DFT results

Within r²SCAN, Fr5CuO2Se [P4/mmm] is found to have an E_form of -1.11 eV atom⁻¹.
Within r²SCAN, HfNi4Au [F-43m] is found to have an atomic volume of 12.8 Å³ per atom.
Cd3SSe2 [P3m1] was studied in SCAN, where its atomic volume equals 27.4 Å³ per atom.
Within GGA-PBEsol, BaMoSbO6 [P312] is found to have an elastic stiffness constant C33 of 84.51 GPa, an elastic stiffness constant C44 of 27.14 GPa, an isotropic Poisson ratio (VRH) of 0.327, a longitudinal sound speed in the polycrystalline material of 4.896 km/s, a v_t (polycrystal) of 2.483 km/s and a Debye temperature Θ_D from the average sound velocity of 332.4 K.
TiPtSe3Te [P3m1] was studied in HSE06+D3(BJ), where its elastic stiffness constant C33 equals 61.12 GPa, its elastic stiffness constant C44 equals 31.53 GPa and its isotropic Poisson ratio (VRH) equals 0.243.
In experiments on Cr3Pt (Pm-3n) at ambient pressure, the volume is 13.03 Å³/atom (diffraction). Within optB86b-vdW, A15 Cr3Pt [Pm-3n] (pressure: 6 GPa) is found to have an atomic volume of 12.2 Å³ per atom.
Within BEEF-vdW, Cs2GeCl5I [I4mm] (+1.5% biaxial strain in the (110) plane) is found to have an atomic volume of 36.6 Å³ per atom.
Within HSEsol, TaCuGeSi [P4/nmm] is found to have an atomic volume of 14.2 Å³ per atom.
Experimentally, unstrained La4Ti3O12 (R-3) has a band gap of 3.95 eV (powder, diffuse reflectance onset). La4Ti3O12 [R-3] ((11-20) plane strained biaxially by -1.2%) was studied in GGA-PBEsol, where its calculated minimum vertical band gap equals 2.891 eV.
Within GGA-PBEsol, ZnNiP [I4/mmm] (remark: without LO-TO splitting) is found to have an ω_max(Γ) of 409 cm-1.
Within GGA-PBEsol, KZrO3 [C2/m] is found to have a calculated minimum vertical band gap of 3.529 eV.
CsErS2 [R-3m] ((0001) plane strained biaxially by -2.4%) was studied in PBEsol+SOC, where its net spin moment equals 0.72 μB/atom.